Benchmark for Ba8Sb4OH2 (I4/mmm)

Lattice constant a: calculated: r²SCAN 5.214 Å; GGA-PBEsol 5.175 Å | lab: 5.153 Å (X-ray diffraction)
Lattice constant c: calculated: r²SCAN 37.99 Å; GGA-PBEsol 37.49 Å | lab: 37.917 Å (X-ray diffraction)